First-principles data

When Al4P3As (Pmm2) is calculated with PBEsol, the bulk elastic modulus is 83 GPa.
We ran LDA on rhombohedral Y₂GeS (R3̄m) and found that its theoretical band gap E_g is 0.00 eV.
We ran r2SCAN+SOC on tetragonal CaLa₂InN (P4/mmm) (on the lattice of SrLa2InN) and found that its near-Fermi-level density of states (DOS, window half-width ≈ 0.2 eV) is 0.361 states/eV per atom.
We ran PBEsol on Ge3Sn2C3 (Fmm2) and found that its ΔH_f is 0.66 eV atom⁻¹.
We ran r²SCAN on monoclinic CuAgGe₂N₂O₂ (Pm) (remark: without LO-TO splitting) and found that its highest optical phonon frequency at Γ is 901 cm-1.
When monoclinic CsAgAu₂Se₂ (C2/m) is calculated with PBEsol, the m_h* (harmonic average over directions) is 0.414 m_e, the isotropic shear modulus μ (Hill approximation) is 6.85 GPa, the Young's modulus (Voigt–Reuss–Hill average) is 17.36 GPa, the VRH Poisson's ratio is 0.267 and the isotropic aggregate V_P is 1.733 km s⁻¹.
When hexagonal Y₃IrPd₂Al₃ (P6̄2m) is calculated with r²SCAN, the ΔH_f is -0.95 eV atom⁻¹.
When fcc Ca (Fm-3m) (+3% uniaxial strain along [111]) is calculated with MEAM (force field), the strain energy is 2.988 meV per atom and the uniaxial stress σ (positive in tension) is 0.728 GPa.
We ran PET-MAD-S 1.6 (machine-learned potential) on monoclinic Zn₄Mg₂Se₄TeS (Cm) and found that its isotropic shear modulus μ (Hill approximation) is 23.40 GPa, its Young's modulus (Voigt–Reuss–Hill average) is 61.27 GPa, its VRH Poisson's ratio is 0.309, its isotropic aggregate V_P is 4.356 km s⁻¹, its v_t (polycrystal) is 2.289 km s⁻¹ and its θ_D from the mean sound velocity is 263.0 K.
Experimentally, unstrained BiSeBr (Pnma) has an optical gap of 1.54 eV (light polarised E perpendicular to c). We ran DD-r2SCANH+SOC on monoclinic BiSeBr (P2₁/m) (on the lattice of BiTeBr) and found that its theoretical band gap E_g is 1.67 eV.
We ran HSE06 on In3RhGa2 (Immm) (on the lattice of Mg3RhGa2) (remark: doubtful: it relaxed to a cell whose proportions differ from the given one's by over 8%; without LO-TO splitting) and found that its highest optical phonon frequency at Γ is 228 cm-1.
We ran SevenNet-l3i5 (machine-learned potential) on hexagonal VS₂ (P6₃mc) (remark: doubtful: it includes the strain energy of another functional's geometry) and found that its ΔH_f is -0.84 eV atom⁻¹.
When LaScPt2Ga2 (P-3m1) is calculated with PBEsol, the near-Fermi-level density of states (DOS, window half-width ≈ 0.2 eV) is 0.591 states/eV per atom, the isotropic shear modulus μ (Hill approximation) is 31.66 GPa, the Young's modulus (Voigt–Reuss–Hill average) is 86.80 GPa, the c11 is 213.2 GPa, the c12 is 120.1 GPa and the c13 is 68.48 GPa.
When hexagonal Rb₂NaP (P6₃/mmc) is calculated with PBEsol (remark: without LO-TO splitting), the highest optical phonon frequency at Γ is 172 cm-1.
We ran PET-MAD-S 1.6+D3(BJ) (machine-learned potential) on monoclinic CsRb₂Ir₃S₆ (Cm) (-1% biaxial strain in the (001) plane) and found that its strain energy is 2.142 meV per atom and its ⟨σ_∥⟩ (tension positive) is -1.647 GPa.
When CdI2-type SiS₂ (-1.5% biaxial strain in the (0001) plane) is calculated with LDA, the lowest q = 0 optical phonon frequency ν_opt (minus sign if imaginary) is 238.2 cm-1.
We ran SevenNet-l3i5+D3(BJ) (machine-learned potential) on ScAuO (P4/nmm) (remark: doubtful: it relaxed to a cell whose proportions differ from the given one's by over 8%) and found that its bulk elastic modulus is 100 GPa.
When CuCoO2 (R-3m) is measured, the volume is 10.05 Å³/atom (diffraction). We ran r²SCAN on delafossite CuCoO₂ (R3̄m) and found that its cell volume per atom is 9.8 Å3/atom.
When Rb2CdBr4 (I4/mmm) is calculated with HSE06, the effective mass of electrons is 0.42 m_e.
As measured, unstrained PtS (P42/mmc) has a volume of 18.36 Å³/atom (diffraction). When PtS (P42/m) (-3% uniaxial strain along [110]) is calculated with GFN1-xTB (tight binding), the cell volume per atom is 17.7 Å3/atom.
We ran SevenNet-0 (machine-learned potential) on Nb2Mo3 (I4/mmm) and found that its isotropic shear modulus μ (Hill approximation) is 36.19 GPa, its Young's modulus (Voigt–Reuss–Hill average) is 103.1 GPa, its c11 is 282.9 GPa, its c12 is 211.9 GPa, its c13 is 195.8 GPa and its c33 is 268.8 GPa.
When TiHfCN (Pmm2) is calculated with AM05 (remark: doubtful: it includes the strain energy of another functional's geometry), the ΔH_f is -0.81 eV atom⁻¹.
When orthorhombic Y₂Ni₂Sn (Immm) is calculated with MACE-MPA-0 (machine-learned potential), the cell volume per atom is 20.1 Å3/atom.
When tetragonal Ag₂HgGeSe₄ (I4̄2m) is calculated with AM05, the near-Fermi-level density of states (DOS, window half-width ≈ 0.2 eV) is 0.100 states/eV per atom.
When trigonal ZrNb₂ReS₈ (P3m1) (+0.8% biaxial strain in the (0001) plane) is calculated with HSE06+D3(BJ), the theoretical band gap E_g is 0.00 eV.
When tetragonal PtAg₈ (I4/mmm) is calculated with r2SCAN+rVV10, the near-Fermi-level density of states (DOS, window half-width ≈ 0.2 eV) is 0.245 states/eV per atom.
When tetragonal TaMnIr₂ (I4̄m2) is calculated with PET-OMat-S (machine-learned potential) (remark: not the ground state), the c44 is 132.7 GPa, the VRH Poisson's ratio is 0.280, the isotropic aggregate V_P is 4.587 km s⁻¹, the v_t (polycrystal) is 2.535 km s⁻¹ and the θ_D from the mean sound velocity is 341.9 K.
When Tl2PtBr5Cl (I4mm) is calculated with HSE06, the theoretical direct gap E_g,dir is 2.175 eV.
We ran r2SCAN+D3(BJ) on rhombohedral Ca₂LaO₂ (R3̄m) (remark: without LO-TO splitting) and found that its highest optical phonon frequency at Γ is 344 cm-1.
When beta-ZrMo₂O₈ (+2% uniaxial strain along [100]) is calculated with PET-MAD-S 1.6 (machine-learned potential), the strain energy is 1.271 meV per atom and the uniaxial stress σ (positive in tension) is 1.651 GPa.
We ran r²SCAN on tetragonal ZnLaPt (P4/nmm) and found that its room-temperature resistivity is 34.2 uOhm cm.
When orthorhombic NaScH₄ (Cmcm) is calculated with GAM, the effective mass of electrons is 1.93 m_e.